With PBEsol, we obtain for CsKLi4LaAcAs4 [Cm] (remark: doubtful) an ε∞ (isotropic average) of 9.282 and an orientationally averaged refractive index in the long-wavelength limit of 3.047.

With PBEsol, we obtain for La2AgSn [Fm-3m] a heat of formation of -0.54 eV/atom.

With r²SCAN, we obtain for wurtzite BP (-0.8% [0001] uniaxial strain) a computed minimum vertical band gap of 2.890 eV. Experiment gives BP (F-43m) a smallest direct gap of 4.25 eV (film, photo- and electroreflectance).

With PBEsol, we obtain for InAl3As4 [Amm2] a mean atomic volume of 24.1 Å3/atom.

With LDA (VWN), we obtain for monoclinic Nb3W2Mo [P2/m, No. 10] (+2.25% [001] uniaxial strain) a density of states within about 0.2 eV of the Fermi energy of 0.628 states/eV per atom.

Calculations on PtS [P42/m] (-3% uniaxial strain along [110]) with PBEsol yield an E(ε) − E(0) of 6.808 meV per atom and a tension-positive uniaxial stress of -4.240 GPa.

With r²SCAN, we obtain for tetragonal Mn2CoGa [P4mm, No. 99] a mean atomic volume of 12.9 Å3/atom.

With r²SCAN, we obtain for monoclinic Sr4CdHgAs4 [Cm, No. 8] (+1% isotropic strain within the (001) plane) an E(ε) − E(0) of 1.558 meV per atom and a ⟨σ∥⟩ (tension positive) of 0.854 GPa.

Calculations on In3GaSe3S [R3m] (at 3 GPa) with HSE06+D3(BJ) yield a computed electronic band gap of 1.37 eV.

Calculations on monoclinic InAlB2N4 [Pm, No. 6] with PBEsol yield a harmonic average of the effective mass of holes over crystal directions of 0.667 mₑ, a Hill-averaged shear modulus GH of 125.8 GPa, an E_Hill of 320.5 GPa, a VRH Poisson's ratio of 0.275 and a longitudinal sound velocity vl (polycrystalline) of 8.928 km s⁻¹.

Calculations on triclinic Li2InAlSe3S [P1, No. 1] with PBEsol yield a bulk elastic modulus of 38 GPa.

Calculations on MgNiIn [I4mm] with rMS-RPBEl yield a density of states within about 0.2 eV of the Fermi energy of 0.406 states/eV per atom and an average electron speed at the Fermi level of 6.309 10⁵ m/s.

With PBEsol, we obtain for tetragonal K2MoF5 [P4/mmm, No. 123] (remark: not the ground state; doubtful: two programs disagree under PBEsol) a wavenumber of the lowest-lying optical phonon at the Brillouin zone centre (negative if imaginary) of -60.99 cm⁻¹.

With LAK, we obtain for Na2TaBiO6 [Fm-3m] a computed minimum vertical band gap of 1.700 eV.

With vdW-DF3-opt2, we obtain for trigonal WTa2S5Te [P3m1, No. 156] a mean atomic volume of 19.6 Å3/atom.

With r²SCAN, we obtain for tetragonal Zn5Cu4 [I4/mmm, No. 139] (P = 8 GPa) a cell length a of 7.970 Å, a lattice parameter c of 3.388 Å, a density of 8.968 g/cm³, a ⟨dNN⟩ of 2.511 Å, a shortest bond length from Cu to its first coordination sphere of 2.508 Å and a maximum distance from Cu to its first-shell neighbors of 2.661 Å.

With OFR2, we obtain for rhombohedral ScAuTe2 [R-3m, No. 166] a computed electronic band gap of 0.23 eV.

Calculations on A15 Cr3Ge (biaxially strained by -3% in the (001) plane, cell otherwise fixed) with LDA yield a density of states within about 0.2 eV of the Fermi energy of 0.703 states/eV per atom.

Calculations on GaAlBAs3 [P3m1] (at 2.5 GPa) with PBEsol (remark: without LO-TO splitting) yield a top zone-centre optical mode of 640 cm⁻¹.

Calculations on Sr4Ag2N [I4/mmm] with r²SCAN yield a density of states within about 0.2 eV of the Fermi energy of 0.474 states/eV per atom.

Calculations on trigonal Te [P3121, No. 152] (under uniaxial strain of +1% in the [0001] direction, other dimensions fixed) with PBEsol+D3 (remark: doubtful: it relaxed to a cell whose proportions differ from the given one's by over 8%; without LO-TO splitting) yield a top zone-centre optical mode of 127 cm⁻¹. Experiment gives unstrained Te (trigonal, P3121) a highest zone-centre phonon of 140 cm⁻¹ (300 K, Raman scattering).

Calculations on CrAl [Pm-3m] with LDA (remark: not the ground state) yield a mean atomic volume of 13.1 Å3/atom.

With Tersoff (force field), we obtain for 15R-SiC [R3m, No. 160] a wavenumber of the lowest-lying optical phonon at the Brillouin zone centre (negative if imaginary) of 194.1 cm⁻¹.

Calculations on tetragonal Ba4AsTe2I [I4/mmm, No. 139] (fixed Ba4SbTe2I cell) with r²SCAN (remark: doubtful) yield an ε∞ (isotropic average) of 5.577 and an orientationally averaged refractive index in the long-wavelength limit of 2.361.

With MS2, we obtain for monoclinic Li2PbGeTeS2Se [Cm, No. 8] (remark: doubtful) an electron band mass of 0.36 mₑ.

Calculations on RbCsO [F-43m] with PBEsol yield a harmonic average of the effective mass of holes over crystal directions of 2.344 mₑ, a Hill-averaged shear modulus GH of 6.22 GPa, an E_Hill of 17.30 GPa, a C11 of 64.87 GPa and a C12 of 7.27 GPa.

Calculations on NiAs-type ScTe [P63/mmc] (+2% uniaxial strain along [1-100]) with HISS yield a density of states within about 0.2 eV of the Fermi energy of 0.440 states/eV per atom, an E(ε) − E(0) of 2.141 meV per atom and a tension-positive uniaxial stress of 1.384 GPa.

Calculations on monoclinic HfSnS2Se2 [C2/m, No. 12] with HISS yield a computed electronic band gap of 0.66 eV.

Calculations on rhombohedral Sr2PdZn [R3m, No. 160] with r2SCAN+rVV10+SOC yield a mean atomic volume of 32.7 Å3/atom.

With HSE06, we obtain for tetragonal NaLiIn2Te4 [I-4, No. 82] a mean atomic volume of 36.0 Å3/atom.

Calculations on RbGeP [R3m] with TASK (remark: doubtful) yield an electron band mass of 0.33 mₑ.

With r²SCAN, we obtain for Pt2AgZn [Pmm2] a computed electronic band gap of 0.00 eV.